Simulation summary

Sc2BiSb (space group #156) (superlattice with a 2 + 2 repeat) was studied in LAK, where its calculated band gap equals 0.00 eV. Within DFT-r2SCAN, Nb2MoRu4Ag (space group #123) is found to have a calculated band gap of 0.00 eV. TiNi5 (space group #65) was studied in BEEF-vdW, where its calculated band gap equals 0.00 eV. Within PBEsol0, WMoP2Br2 (space group P3m1) is found to have a calculated band gap of 1.14 eV. Within DFT-r2SCAN, Ta3Ti3Ge2 (space group #148) (superlattice with a 2 + 2 repeat) is found to have a calculated band gap of 0.00 eV. Hf2NiCu3AlGa (space group #156) (superlattice with a 2 + 2 repeat) was studied in DFT-PBEsol, where its calculated band gap equals 0.00 eV. Within DFT-HSE06, ZrSnGe2O8 (space group #65) (superlattice with a 1 + 1 repeat) is found to have a calculated band gap of 3.76 eV. CaCo2Ga2 (space group Fddd) was studied in DFT-HSE06 (remark: doubtful), where its calculated band gap equals 0.35 eV. Within DFT-PBEsol, PtMg3 (space group #221) is found to have a calculated band gap of 0.00 eV. Hf2AgN (space group P63/mmc) was studied in HSE12+SOC, where its calculated band gap equals 0.00 eV. Within BEEF-vdW, Nb2SiB (space group #194) is found to have a calculated band gap of 0.00 eV. Within HSEsol, Ru2P2SeS (space group #2) (superlattice with a 4 + 4 repeat) is found to have a calculated band gap of 1.06 eV. Within DFT-PBEsol, Zn4SSe3 (space group #121) is found to have a calculated band gap of 1.42 eV. Ir3PtCo2 (space group #156) was studied in PBEsol+DMFT, where its calculated band gap equals 0.00 eV. Within DFT-HSE06, hexagonal MgB2 is found to have a calculated band gap of 0.00 eV. Experimentally, it has a band gap of 0 eV (a metal, no gap). Within PBEsol+DMFT, CrFeIr2 (space group #25) (superlattice with a 1 + 1 repeat) is found to have a calculated band gap of 0.00 eV. IrRh2Ga3 (space group #123) was studied in DFT-HSE06, where its calculated band gap equals 0.00 eV. MgHf2 (space group #166) was studied in PBEsol+SOC, where its calculated band gap equals 0.00 eV. TiO2-II (space group #60) was studied in LAK, where its calculated band gap equals 3.08 eV. When TiO2 (Pbcn) is measured, the band gap is 3.18 eV (powder, nanostructure, valence-loss EELS and UV-VIS diffuse reflectance). VMoGe4 (space group #65) (superlattice with a 1 + 1 repeat) was studied in DFT-HSE06, where its calculated band gap equals 0.00 eV. Within HSE12, an atomically thin sheet of GaTeSiAs is found to have a calculated band gap of 2.20 eV. Within SCAN+rVV10, CuAgAl2O4 (space group #166) (superlattice with a 2 + 2 repeat) is found to have a calculated band gap of 1.14 eV. SrCuO2 (space group #63) was studied in AM05+U, where its calculated band gap equals 0.00 eV. Measurements on it find an optical gap of 1.42 eV (roughly, for light polarised along the Cu–O chains, at 300 K, by optical absorption and photoreflectance, on a single crystal). Within DFT-r2SCAN, VCrW6 (space group #59) (superlattice with a 2 + 2 repeat) is found to have a calculated band gap of 0.00 eV.